We ran PBE on beta-TaNO (P21/c) and found that its a-axis lattice constant is 5.008 Å, its b-axis lattice constant is 5.066 Å, its length of lattice vector c is 5.226 Å, its D_calc is 10.72 g/cm3, its mean distance to the closest neighbouring atom is 2.036 Å and its conventional-cell β is 99.70 deg. In the lab, it shows a = 4.967, b = 5.035, c = 5.183 Å (baddeleyite (monoclinic), 300 K, powder XRD, on the paper's own axes).

We ran PBE on ZrOS (No. 119) and found that its CBM effective mass is 0.18 m0.

We ran SCAN on ordered Ag3P0.5As0.5 (No. 123) and found that its density of electronic states g(E) within roughly 0.2 eV on either side of the Fermi level is 0.305 states/eV per atom.

We ran GFN1-xTB (tight binding) on hexagonal-diamond Ge (No. 194) and found that its V/N is 24.4 Å3/atom. In the lab, Ge (Fd-3m) shows a volume of 22.64 Å³/atom (298 K, diffraction).

We ran PBEsol on LiAgSb2F12 (No. 166) (P = 5 GPa) and found that its computed E_g is 1.60 eV.

When Ni3C (R-3c) is calculated with SevenNet-0 (machine-learned potential), the V/N is 9.8 Å3/atom.

We ran PBE on Zn2CdCu2O5 (No. 160) and found that its E_form is -0.88 eV per atom.

We ran HSE06 on MnGeS2 (No. 47) and found that its largest on-site spin moment is 4.417 Bohr magnetons.

When RuAsI (No. 187) is calculated with rev-vdW-DF2, the D_calc is 7.439 g/cm3, the mean distance to the closest neighbouring atom is 2.617 Å, the a-axis lattice constant is 3.561 Å, the length of lattice vector c is 12.31 Å and the average nearest-neighbor distance at the 6-coordinate Ru site is 2.617 Å.

We ran PBE on α-quartz SiO2 (P3121) and found that its computed minimum direct band gap is 6.005 eV. In the lab, SiO2 (P42/mnm) shows an optical gap of 8.75 eV (single crystal, 290 K, optical absorption threshold).

We ran SevenNet-0 (machine-learned potential) on MoWV2Zr2 (No. 12) (remark: without LO-TO splitting) and found that its top zone-centre optical mode is 190 cm^-1.

When Fe2Mn (No. 69) is calculated with PET-OMat-S (machine-learned potential), the VRH shear modulus G is 78.52 GPa, the Young's modulus (Voigt–Reuss–Hill average) is 204.0 GPa, the Hill-averaged Poisson ratio is 0.299, the polycrystalline longitudinal elastic wave velocity v_l is 5.772 km/s, the isotropic aggregate V_S is 3.092 km/s and the elastic-constant Debye temperature T_D is 459.1 K.

When TiHfSrBaO6 (No. 129) ((001) in-plane biaxial strain of -2.25%) is calculated with PBEsol (remark: doubtful), the CBM effective mass is 0.61 m0.

When HfSO5 (No. 62) is calculated with PBE, the V/N is 16.3 Å3/atom.

When FeCrB4 (No. 187) (under uniaxial strain of +2% in the [1-100] direction) is calculated with PET-OMat-S (machine-learned potential), the E_strained − E_unstrained is 3.478 meV atom⁻¹ and the applied uniaxial stress (σ > 0 for tension) is 7.226 GPa.

When PbGe5C2 (No. 156) (P = 8 GPa) is calculated with GFN1-xTB (tight binding), the density of electronic states g(E) within roughly 0.2 eV on either side of the Fermi level is 0.169 states/eV per atom.

We ran HSE06@PBE on Sn3SSe5 (P3m1) (+2% biaxial strain in the (0001) plane, other dimensions held) and found that its computed E_g is 1.06 eV. In the lab, unstrained Sn3SSe5 (alloy, P-3m1) shows an optical gap of 1.41 eV (300 K, piezoreflectance).

We ran PBE+D3(BJ) on wurtzite SiC (initially wurtzite) and found that its ΔE relative to P63mc (form 1) is 3.89 meV atom⁻¹.

When monoclinic YLiO2 ((001) in-plane biaxial strain of +1.2%) is calculated with GLLB-SC, the CBM effective mass is 0.53 m0.

We ran PBE on Ti3W3Al2C4 (P-3m1) (-2.25% biaxial strain in the (10-10) plane, other dimensions held) and found that its density of electronic states g(E) within roughly 0.4 eV on either side of the Fermi level is 0.327 states/eV per atom, its E_strained − E_unstrained is 20.65 meV atom⁻¹ and its ⟨σ_∥⟩ (tension positive) is -12.57 GPa.

We ran PBEsol on anatase IrO2 (I41/amd) and found that its density of electronic states g(E) within roughly 0.2 eV on either side of the Fermi level is 0.612 states/eV per atom and its structural energy difference relative to the Pa-3 form is 228.3 meV atom⁻¹.

When MoSiC2 (R3m) is calculated with RPBE, the computed E_g is 0.00 eV.

We ran PBE0 on Al2ScYN4 (No. 25) (under biaxial strain of -2.25% in the (100) plane, other dimensions fixed) and found that its computed minimum direct band gap is 2.794 eV.

When Pd3Pt3GeSi2 (No. 189) is calculated with PET-OMat-S (machine-learned potential) (remark: without LO-TO splitting), the top zone-centre optical mode is 389 cm^-1.